## VFePt<sub>3</sub> (No. 15)
r2SCAN results
ω<sub>p</sub>: 3.63 eV
square root of the mean-square Fermi velocity: 3.11 ×10⁵ m/s
ρ<sub>0λ</sub> product: 13.7 ×10⁻¹⁶ Ω m²
minimum plasma energy ħω_p: 3.31 eV
maximum plasma energy ħω_p: 4.14 eV
best-axis ρλ: 11.4 ×10⁻¹⁶ Ω m²

## SrMgIn (No. 62)
r2SCAN results
ω<sub>p</sub>: 2.95 eV
square root of the mean-square Fermi velocity: 3.70 ×10⁵ m/s
ρ<sub>0λ</sub> product: 22.9 ×10⁻¹⁶ Ω m²
minimum plasma energy ħω_p: 2.41 eV
maximum plasma energy ħω_p: 3.63 eV
best-axis ρλ: 16.0 ×10⁻¹⁶ Ω m²

## Pt<sub>3</sub>AgB (No. 187)
r2SCAN results
ω<sub>p</sub>: 6.14 eV
square root of the mean-square Fermi velocity: 8.17 ×10⁵ m/s
ρ<sub>0λ</sub> product: 11.1 ×10⁻¹⁶ Ω m²
minimum plasma energy ħω_p: 5.28 eV
maximum plasma energy ħω_p: 7.57 eV
best-axis ρλ: 7.42 ×10⁻¹⁶ Ω m²

## IrPt<sub>2</sub> (No. 164)
r2SCAN results
ω<sub>p</sub>: 7.68 eV
square root of the mean-square Fermi velocity: 4.91 ×10⁵ m/s
ρ<sub>0λ</sub> product: 4.55 ×10⁻¹⁶ Ω m²
minimum plasma energy ħω_p: 7.29 eV
maximum plasma energy ħω_p: 7.86 eV
best-axis ρλ: 4.48 ×10⁻¹⁶ Ω m²

## SrCaPd (No. 11)
r²SCAN+rVV10 results
ω<sub>p</sub>: 2.79 eV
square root of the mean-square Fermi velocity: 4.43 ×10⁵ m/s
ρ<sub>0λ</sub> product: 30.6 ×10⁻¹⁶ Ω m²
minimum plasma energy ħω_p: 2.54 eV
maximum plasma energy ħω_p: 3.06 eV
best-axis ρλ: 26.6 ×10⁻¹⁶ Ω m²

## Ni (No. 166)
r2SCAN results
ω<sub>p</sub>: 6.77 eV
square root of the mean-square Fermi velocity: 4.71 ×10⁵ m/s
ρ<sub>0λ</sub> product: 6.22 ×10⁻¹⁶ Ω m²
minimum plasma energy ħω_p: 6.00 eV
maximum plasma energy ħω_p: 7.13 eV
best-axis ρλ: 5.37 ×10⁻¹⁶ Ω m²
measured: Ni (Fm-3m): plasma energy 4.88 eV (Drude fit by eye to infrared optical constants), product of resistivity and mean free path 18.3 10⁻¹⁶ Ω m² (film, 295 K, by Fuchs' model, Fuchs-Sondheimer fit of resistivity against thickness)

## Mg<sub>6</sub>NiIn<sub>2</sub> (No. 189)
r2SCAN results
ω<sub>p</sub>: 5.31 eV
square root of the mean-square Fermi velocity: 7.84 ×10⁵ m/s
ρ<sub>0λ</sub> product: 14.7 ×10⁻¹⁶ Ω m²
minimum plasma energy ħω_p: 5.11 eV
maximum plasma energy ħω_p: 5.70 eV
best-axis ρλ: 13.8 ×10⁻¹⁶ Ω m²

## La<sub>2</sub>Au<sub>4</sub>Zn<sub>3</sub>Sn (No. 115)
r2SCAN results
ω<sub>p</sub>: 3.85 eV
square root of the mean-square Fermi velocity: 4.80 ×10⁵ m/s
ρ<sub>0λ</sub> product: 16.8 ×10⁻¹⁶ Ω m²
minimum plasma energy ħω_p: 2.15 eV
maximum plasma energy ħω_p: 4.47 eV
best-axis ρλ: 12.5 ×10⁻¹⁶ Ω m²

## LaNiCuGaSn (No. 129)
r2SCAN results
ω<sub>p</sub>: 4.48 eV
square root of the mean-square Fermi velocity: 4.97 ×10⁵ m/s
ρ<sub>0λ</sub> product: 13.0 ×10⁻¹⁶ Ω m²
minimum plasma energy ħω_p: 3.65 eV
maximum plasma energy ħω_p: 4.85 eV
best-axis ρλ: 11.0 ×10⁻¹⁶ Ω m²

## Hf<sub>5</sub>TaFe<sub>6</sub> (No. 65)
r2SCAN results
ω<sub>p</sub>: 3.82 eV
square root of the mean-square Fermi velocity: 4.98 ×10⁵ m/s
ρ<sub>0λ</sub> product: 17.3 ×10⁻¹⁶ Ω m²
minimum plasma energy ħω_p: 3.10 eV
maximum plasma energy ħω_p: 4.19 eV
best-axis ρλ: 14.3 ×10⁻¹⁶ Ω m²

## Fe2RhPt5 (Pbam)
r2SCAN results
ω<sub>p</sub>: 5.38 eV
square root of the mean-square Fermi velocity: 5.09 ×10⁵ m/s
ρ<sub>0λ</sub> product: 9.96 ×10⁻¹⁶ Ω m²
minimum plasma energy ħω_p: 5.24 eV
maximum plasma energy ħω_p: 5.49 eV
best-axis ρλ: 9.33 ×10⁻¹⁶ Ω m²

## InSn5 (P-1)
r2SCAN results
ω<sub>p</sub>: 8.69 eV
square root of the mean-square Fermi velocity: 13.2 ×10⁵ m/s
ρ<sub>0λ</sub> product: 8.96 ×10⁻¹⁶ Ω m²
minimum plasma energy ħω_p: 7.86 eV
maximum plasma energy ħω_p: 9.11 eV
best-axis ρλ: 8.29 ×10⁻¹⁶ Ω m²

## C36 TiCo<sub>2</sub>
r2SCAN results
ω<sub>p</sub>: 2.61 eV
square root of the mean-square Fermi velocity: 1.84 ×10⁵ m/s
ρ<sub>0λ</sub> product: 16.0 ×10⁻¹⁶ Ω m²
minimum plasma energy ħω_p: 2.33 eV
maximum plasma energy ħω_p: 2.73 eV
best-axis ρλ: 14.9 ×10⁻¹⁶ Ω m²

## Sr<sub>2</sub>MgAu<sub>3</sub>As<sub>4</sub> (No. 115)
r2SCAN results
ω<sub>p</sub>: 3.97 eV
square root of the mean-square Fermi velocity: 9.69 ×10⁵ m/s
ρ<sub>0λ</sub> product: 30.7 ×10⁻¹⁶ Ω m²
minimum plasma energy ħω_p: 1.71 eV
maximum plasma energy ħω_p: 4.71 eV
best-axis ρλ: 21.8 ×10⁻¹⁶ Ω m²

## Ni<sub>25</sub>Si<sub>9</sub> (No. 147)
r2SCAN results
ω<sub>p</sub>: 2.32 eV
square root of the mean-square Fermi velocity: 1.99 ×10⁵ m/s
ρ<sub>0λ</sub> product: 19.6 ×10⁻¹⁶ Ω m²
minimum plasma energy ħω_p: 2.00 eV
maximum plasma energy ħω_p: 2.47 eV
best-axis ρλ: 17.7 ×10⁻¹⁶ Ω m²

## VMnP (No. 189)
r2SCAN results
ω<sub>p</sub>: 2.18 eV
square root of the mean-square Fermi velocity: 2.08 ×10⁵ m/s
ρ<sub>0λ</sub> product: 22.8 ×10⁻¹⁶ Ω m²
minimum plasma energy ħω_p: 2.00 eV
maximum plasma energy ħω_p: 2.52 eV
best-axis ρλ: 17.0 ×10⁻¹⁶ Ω m²